WC predicts that ζ-Fe2N-type W2C has a volume per atom of 12 A^3/atom. MACE-MPA-0 (machine-learned potential) predicts that monoclinic HfCoNi2Si4 [Pm] (under uniaxial strain of +1% in the [100] direction) has a volume per atom of 13 A^3/atom. GGA-PBEsol gives hexagonal Pt6TiSi2 [P-6] (-2% isotropic strain within the (0001) plane) a volume per atom of 15 A^3/atom. SevenNet-0 (machine-learned potential) gives rhombohedral Al7P3As2Sb2 [R3m] a volume per atom of 24 A^3/atom. PBE+D3(BJ) gives trigonal PtTeSe [P3m1] a volume per atom of 22 A^3/atom. PET-OMat-S (machine-learned potential) predicts that fcc In has a volume per atom of 28 A^3/atom. In experiments on In (I4/mmm), the volume is 26.02 Å³/atom (diffraction). LDA gives Ni2B [I4/mcm] (+2% biaxial strain in the (110) plane) a volume per atom of 8 A^3/atom. In the lab, unstrained Ni2B (I4/mcm) shows a volume of 8.82 Å³/atom (diffraction). GGA-PBE gives ZnRh2O4 spinel a volume per atom of 11 A^3/atom. When it is measured, the volume is 11.12 Å³/atom (diffraction). PBE+D3(BJ) gives 3R-MoS2 [R3m] (+1% isotropic strain within the (0001) plane) a volume per atom of 17 A^3/atom. As measured, unstrained MoS2 (R3m) has a volume of 17.61 Å³/atom (diffraction). GFN1-xTB (tight binding) predicts that hexagonal NbMoS4 [P-6m2] has a volume per atom of 17 A^3/atom. r²SCAN gives monoclinic AuIn2Sn2 [C2/c] (under uniaxial strain of +1.2% in the [001] direction) a volume per atom of 25 A^3/atom. GGA-PBEsol predicts that beta-HGaO2 has a volume per atom of 8 A^3/atom. In the lab, HGaO2 (Pnma) shows a volume of 8.22 Å³/atom (293 K, diffraction). GGA-PBE predicts that α-AlF3 [R-3c] has a volume per atom of 12 A^3/atom. In the lab, it shows a volume of 10.92 Å³/atom (diffraction). r²SCAN gives tetragonal Hf4Zr2SiGeO16 [P-4m2] a volume per atom of 12 A^3/atom. GGA-PBE gives zincblende AlP [F-43m] a volume per atom of 21 A^3/atom. GGA-PBEsol gives rhombohedral Li2SbNbO6 [R3] a volume per atom of 10 A^3/atom. CHGNet 0.3.0 (machine-learned potential) gives monoclinic ordered Ga0.5Al0.5N [Cm] (-1.2% isotropic strain within the (100) plane) a volume per atom of 11 A^3/atom. rev-vdW-DF2 predicts that tetragonal VMoO5 [P4/n] has a volume per atom of 13 A^3/atom. In experiments on it, the volume is 13.30 Å³/atom (diffraction). PET-MAD-S 1.6 (machine-learned potential) predicts that tetragonal ordered Cd0.2Zn0.8Se [I-4m2] has a volume per atom of 24 A^3/atom. PET-MAD-S 1.6 (machine-learned potential) predicts that cubic In2Pb [Fm-3m] has a volume per atom of 33 A^3/atom. PET-OMat-S (machine-learned potential) predicts that orthorhombic TiTa3Mo4 [Cmm2] has a volume per atom of 17 A^3/atom. GGA-PBE gives B2 AlRu a volume per atom of 14 A^3/atom. As measured, it has a volume of 13.39 Å³/atom (diffraction). GGA-PBE gives KAlSTe [Pmm2] a volume per atom of 33 A^3/atom. PET-OMat-S (machine-learned potential) gives cubic WN [F-43m] a volume per atom of 13 A^3/atom. In the lab, WN (P-6m2) shows a volume of 10.23 Å³/atom (diffraction). PET-OMat-S (machine-learned potential) predicts that hexagonal Ru2Co3Cu5 [P-6m2] (-1% isotropic strain within the (10-10) plane) has a volume per atom of 12 A^3/atom. GGA-PBE gives cubic V6Ni6C [Fd-3m] a volume per atom of 12 A^3/atom. SevenNet-l3i5 (machine-learned potential) gives tetragonal RuNiAl3 [I4mm] (+1% isotropic strain within the (110) plane) a volume per atom of 14 A^3/atom. GGA-PBE gives monoclinic SnSi2O6 [C2] (-1.6% isotropic strain within the (001) plane) a volume per atom of 14 A^3/atom. SevenNet-0 (machine-learned potential) gives trigonal MgMnO2 [P3m1] a volume per atom of 13 A^3/atom. PET-OMAD-S (machine-learned potential) gives MnP-type NiSi [Pnma] a volume per atom of 12 A^3/atom. In experiments on NiSi (Pnma), the volume is 12.09 Å³/atom (diffraction). GGA-PBEsol predicts that double perovskite Ba2CaOsO6 (-1% isotropic strain within the (111) plane) (remark: not the ground state) has a volume per atom of 14 A^3/atom. In the lab, unstrained Ba2CaOsO6 (Fm-3m) shows a volume of 14.60 Å³/atom (diffraction). GGA-PBE gives TmMn2B2C [I4/mmm] a volume per atom of 12 A^3/atom.